{"formula": "CdHgSSe", "sg": "Pmm2", "case": "+1.2% biaxial strain in the (001) plane", "xc": "PET-OMat-S (machine-learned potential)", "atomic volume [Å³/atom]": 28.6}
{"formula": "CaV2O6 (calcium metavanadate)", "sg": "C2/m", "case": "under 3 GPa pressure", "xc": "DFT (PBE)", "atomic volume [Å³/atom]": 13.4}
{"formula": "In6GaN2As5", "sg": "R3m", "xc": "DFT (PBEsol)", "atomic volume [Å³/atom]": 23.5}
{"formula": "cristobalite-like GeSe2", "sg": "I-42d", "case": "-1.6% uniaxial strain along [100]", "xc": "PET-OMat-S (machine-learned potential)", "atomic volume [Å³/atom]": 29.6}
{"formula": "Ti2HfSr3O9", "sg": "P4/mmm", "case": "uniaxial [001] strain of +1.2%", "xc": "DFT (PBEsol)", "atomic volume [Å³/atom]": 12.6}
{"formula": "GaAl2N3", "sg": "P-3m1", "xc": "DFT-LDA", "atomic volume [Å³/atom]": 10.0}
{"formula": "Ta", "sg": "Pm-3n", "xc": "revPBE", "atomic volume [Å³/atom]": 18.9, "lab value": "Ta (P-421m): volume = 18.41 Å³/atom (diffraction)"}
{"formula": "MnO2 (manganese(IV) oxide)", "sg": "Pnnm", "xc": "SevenNet-l3i5 (machine-learned potential)", "atomic volume [Å³/atom]": 9.7, "lab value": "MnO2 (P42/mnm): volume = 9.30 Å³/atom (diffraction)"}
{"formula": "cubic rhenium(VI) oxide", "sg": "Pm-3m", "xc": "DFT-LDA", "atomic volume [Å³/atom]": 12.7, "lab value": "volume = 13.02 Å³/atom (diffraction)"}
{"formula": "HfTiGe2Si2", "sg": "F222", "case": "+2.4% biaxial strain in the (001) plane", "xc": "r2SCAN meta-GGA", "atomic volume [Å³/atom]": 16.5}
{"formula": "Sn2WMoS8", "sg": "Pmm2", "case": "-4.5% biaxial strain in the (100) plane", "xc": "rVV10", "atomic volume [Å³/atom]": 20.2}
{"formula": "ordered GaP0.2As0.8", "sg": "Cm", "xc": "r2SCAN meta-GGA", "atomic volume [Å³/atom]": 22.2}
{"formula": "Na2Cs", "sg": "P63/mmc", "xc": "DFT-LDA", "atomic volume [Å³/atom]": 48.3}
{"formula": "ordered Hg0.5Zn0.5S0.875Se0.125", "sg": "P3m1", "case": "uniaxial [0001] strain of -4.5%", "xc": "DFT (PBE)", "atomic volume [Å³/atom]": 23.4}
{"formula": "WAsI", "sg": "P-6m2", "xc": "PBE+D3(BJ)", "atomic volume [Å³/atom]": 20.7}
{"formula": "W2Mo3", "sg": "C2/m", "case": "+1.5% uniaxial strain along [100]", "xc": "EAM (force field)", "atomic volume [Å³/atom]": 15.9}
{"formula": "ordered LuTa0.5Nb0.5O4", "sg": "C2", "xc": "SevenNet-l3i5 (machine-learned potential)", "atomic volume [Å³/atom]": 12.1}
{"formula": "hexagonal-diamond germanium", "xc": "MACE-MPA-0 (machine-learned potential)", "atomic volume [Å³/atom]": 23.6, "lab value": "Ge (Fd-3m): volume = 22.63 Å³/atom (diffraction)"}
{"formula": "VTiTa2C4", "sg": "C2/m", "xc": "PET-MAD-S 1.6 (machine-learned potential)", "atomic volume [Å³/atom]": 10.3}
{"formula": "SnGeSi14", "sg": "P-42m", "case": "-1.5% uniaxial strain along [100]", "xc": "DFT (PBEsol)", "atomic volume [Å³/atom]": 20.8}
{"formula": "perovskite europium titanium oxide", "sg": "Pm-3m", "xc": "MACE-MPA-0 (machine-learned potential)", "atomic volume [Å³/atom]": 12.2, "lab value": "volume = 11.91 Å³/atom (diffraction)"}
{"formula": "Sr2SnTiO6", "sg": "P4/mmm", "xc": "DFT (PBEsol)", "atomic volume [Å³/atom]": 12.6}
{"formula": "ilmenite cadmium titanium oxide", "case": "-1% isotropic strain within the (0001) plane", "xc": "DFT-LDA", "atomic volume [Å³/atom]": 11.3, "lab value": "unstrained CdTiO3 (R-3): volume = 11.85 Å³/atom (diffraction)"}
{"formula": "ordered SrI0.25Br1.75", "sg": "Cm", "xc": "AM05", "atomic volume [Å³/atom]": 39.5}